1. silicon carbide (SiC) (P3m1, #156), neutral vacancy on the C sublattice (site 2 of 3), 24-atom cell, C-rich: DFT-PBE formation energy 2.87 eV
2. RuPdSi4 (R-3m, #166), neutral vacancy on the Ru sublattice, 24-atom cell: DFT-PBEsol electronic DOS in a window of about ±0.4 eV centered on the Fermi energy 0.337 states/eV per atom
3. InPN2O (Cm, #8): SevenNet-l3i5 (machine-learned potential) E_form -0.51 eV/atom
4. (11-20) CdZnO2 surface (P3m1, #156), 5.2 Å film: PBE+D4 E_vac − E_CBM 4.67 eV
5. (11-20) AsP surface (R3m, #160), 9.1 Å film: DFT (LDA) calculated Eg (direct) 0.149 eV; vs measured: bulk P0.5As0.5 (alloy, Cmce): band gap = 0.26 eV (absorption edge from polarised infrared reflection)
6. B2 MgSc (Pm-3m, #221): SevenNet-0 (machine-learned potential) E_form -0.06 eV/atom
7. ZrTi4N5 (C2/m), neutral Ti vacancy (site 2 of 2), 30-atom cell: revTPSS electronic DOS in a window of about ±0.4 eV centered on the Fermi energy 0.327 states/eV per atom
8. magnesium silicon nitride (MgSiN2) (P3m1, #156): DFT-PBE a 3.108 angstrom, cell length c 5.303 angstrom, density 3.009 g cm⁻³, mean NN distance 1.793 angstrom, nearest-neighbor distance averaged over Si atoms 1.645 angstrom; vs measured: MgSiN2 (Pna21): density = 3140 kg/m³, or 3.14 g/cm³ (ceramic, 300 K)
9. MgZn3Sn2Si2N8 (C2, #5): vdW-DF2 electron effective mass m* 0.21 m_e
10. (110) calcium carbide-I surface (I4/mmm, #139), 13.5 Å film: HSE06@PBE E_vac − E_CBM 3.06 eV
11. Sc2GaAlO6 (R3, #146), neutral Al-on-Sc antisite (site 1 of 2), 40-atom cell, from the pure elements: PET-OMat-S (machine-learned potential) formation energy 1.62 eV
12. (010) Ga3AlN3P surface (Cm, #8), 8.3 Å film: DFT-r2SCAN E_vac − E_CBM 3.62 eV